First-principles data

famatinite Cu₃SbS₄ (I4̄2m) | GGA-PBEsol | volume per atom: 18.9 Å^3/atom; vs measured: volume 19.55 Å³/atom (diffraction)
Ir2Ru (Immm) | PET-OMAD-S (machine-learned potential) (remark: without LO-TO splitting) | top zone-centre optical mode: 175 cm^-1
low-pressure Mg₃BN₃, +1.5% biaxial strain in the (0001) plane | MS1 | volume per atom: 12.7 Å^3/atom; vs measured: unstrained Mg3BN3 (P63/mmc): volume 12.46 Å³/atom (diffraction)
Ni₂CaAs₂ (I4/mmm) | MS-B86bl | calculated bandgap: 0.00 eV; vs measured: band gap 0 eV (a metal, no gap)